Calculated properties

Formula, Symmetry, experimental value, Theory, Result
Nd₂Cd₄Sb₂As₃, R-3m, -, DFT-r2SCAN, formation energy -0.68 eV/atom
Cs₂CrBr₄, Cmce, -, r2SCAN+U+rVV10, volume per atom 36.1 Å³/atom
HfO₂, C2/c, HfO2 (P21/c): volume 11.53 Å³/atom (diffraction), DFT-HSE06, volume per atom 11.5 Å³/atom
Zr₃O₅(SO₄), P-3, -, DFT-r2SCAN, crystal density 4.12 g/cm3; decomposition energy (negative if stable) 24 meV per atom; cohesion energy 6.51 eV/atom
ThSn₂Se₄, I-42d, -, r2SCAN+rVV10, net magnetic moment μ 0.00 Bohr magnetons per atom
Y₃Ni₂, Cmmm, -, DFT-r2SCAN, net magnetic moment μ 0.12 Bohr magnetons per atom
K₂CoI₄, P-42₁c, -, DFT-r2SCAN, formation energy -1.10 eV/atom
MnCr₂O₈, P-3, -, PBEsol+DMFT at 600 K, "minimum of the magnetic-ion character at the VBM and at the CBM (DMFT, 0 if gapless or if the gap is set by a wide band) 38 %; mean persistent Mn moment (DMFT) 2.8 Bohr magnetons"